Computed values

Within DFT-PBEsol, RuCoNi (I4mm) (on the lattice of FeCoNi) is found to have a net magnetic moment μ of 0.47 μB/atom.
tetragonal TiVO4 (#119) (under biaxial strain of +2% in the (110) plane) was studied in DFT-PBEsol, where its net magnetic moment μ equals 0.16 μB/atom.
rhombohedral AgCrTe2 (#160) (under biaxial strain of +3% in the (0001) plane) was studied in LDA (VWN), where its net magnetic moment μ equals 0.75 μB/atom.
NaCoF3 (Pnma) was studied in DFT (r2SCAN), where its net magnetic moment μ equals 0.00 μB/atom.
orthorhombic Fe2PtNi (#65) was studied in DFT-PBEsol, where its net magnetic moment μ equals 1.58 μB/atom.
Within r2SCAN0, rutile ferrous fluoride (+1% axial strain in the [100] direction) is found to have a net magnetic moment μ of 0.00 μB/atom. In the lab, FeF2 (amorphous) shows a saturation moment per atom of 1.3 μB (film, approximate; saturated at high field, below 21 K, magnetization).
Within MS2, cubic MnCoPb (#216) is found to have a net magnetic moment μ of 1.92 μB/atom.
monoclinic CoFe (#11) was studied in DFT (r2SCAN), where its net magnetic moment μ equals 2.30 μB/atom. In experiments on CoFe (Pm-3m), the saturation moment per atom is 2.5 μB (0 K).
cubic La2TiCoO6 (#225) (external pressure of 8 GPa) was studied in DFT (r2SCAN) (remark: doubtful: the run may have ended in a false, metastable or unconverged electronic or spin state), where its net magnetic moment μ equals 0.30 μB/atom.
tetragonal Sr3CuFe2O6 (#123) (under biaxial strain of +1.6% in the (001) plane) was studied in DFT-PBE, where its net magnetic moment μ equals 0.55 μB/atom.
Within SCAN, Mg2RuO4 (Cmce) (remark: doubtful: the run may have ended in a false, metastable or unconverged electronic or spin state) is found to have a net magnetic moment μ of 0.02 μB/atom.
TiReTe4 (P-6m2) (at 0.5 GPa) was studied in DFT (LDA), where its net magnetic moment μ equals 0.00 μB/atom.
Within PW91, tetragonal Mn6AuGaC2 (#123) is found to have a net magnetic moment μ of 1.48 μB/atom.
orthorhombic VNbO4 (#65) (under biaxial strain of +0.8% in the (001) plane) was studied in DFT-PBEsol, where its net magnetic moment μ equals 0.30 μB/atom.
Within rev-vdW-DF2, PbGeMo2Te6 (R3) (+2% biaxial strain in the (0001) plane) is found to have a net magnetic moment μ of 0.41 μB/atom.
La2ScRuO6 (P4/mmm) (at 6 GPa) was studied in DFT-PBEsol, where its net magnetic moment μ equals 0.06 μB/atom.
A sheet of CoPtBr4 was studied in hybrid DFT (HSE06), where its net magnetic moment μ equals 0.83 μB/atom.
isoferroplatinum (Pt3Fe) was studied in DFT-PBEsol (remark: not the ground state), where its net magnetic moment μ equals 1.08 μB/atom. In experiments on Fe0.25Pt0.75 (alloy, Fm-3m), the saturation moment per atom is 0.94 μB (4.2 K, magnetization).
VZn2Ge (P4/mmm) was studied in DFT (r2SCAN), where its net magnetic moment μ equals 0.42 μB/atom.
trigonal ZrVS2Se2 (#164) was studied in vdW-DF, where its net magnetic moment μ equals 0.18 μB/atom.
monoclinic RuRhCo2 (#12) (under biaxial strain of +2% in the (100) plane, other dimensions fixed) was studied in DFT-PBE, where its net magnetic moment μ equals 0.86 μB/atom.
tetragonal Co2GaSn (#123) (external pressure of 6 GPa) was studied in DFT-PBEsol, where its net magnetic moment μ equals 0.33 μB/atom.
Within DFT (r2SCAN), L12 Ni3Mn is found to have a net magnetic moment μ of 1.39 μB/atom. Experiment gives it a saturation moment per atom of 1.1 μB (Cu3Au(L1_2) type, ordered, extrapolated to 0 K, highest reported value).
Fe2Pt3Ni (P2/m) (+4.5% shear strain between [001] and [010]) was studied in DFT-PBEsol, where its net magnetic moment μ equals 1.30 μB/atom.
Within LAK, double perovskite Ba2NiMoO6 is found to have a net magnetic moment μ of 0.20 μB/atom.
Within DFT-PBE, tetragonal W2CoAl5 (#123) (+0.5% axial strain in the [100] direction) is found to have a net magnetic moment μ of 0.20 μB/atom.
IrCo2Al (Immm) was studied in DFT-PBEsol, where its net magnetic moment μ equals 0.84 μB/atom.
BaCoC2O6 (C2/m) was studied in PBE+U, where its net magnetic moment μ equals 0.00 μB/atom.
spinel ZnCr2Se4 (-2.4% axial strain in the [111] direction) was studied in DFT-PBEsol, where its net magnetic moment μ equals 0.86 μB/atom. As measured, unstrained ZnCr2Se4 (spinel, Fd-3m) has a saturation moment per atom of 0.82 μB (in a saturating field, 5 K, magnetometry).
Within DFT-PBEsol, orthorhombic MnInAl (#69) (under biaxial strain of -0.8% in the (010) plane) is found to have a net magnetic moment μ of 0.46 μB/atom.
nickel was studied in PBE+rVV10L, where its net magnetic moment μ equals 0.62 μB/atom. In the lab, it shows a saturation moment per atom of 0.6 μB (fcc).
Within DFT (LDA), rhombohedral FeNiSi2O6 (#148) (remark: doubtful) is found to have a net magnetic moment μ of 0.24 μB/atom.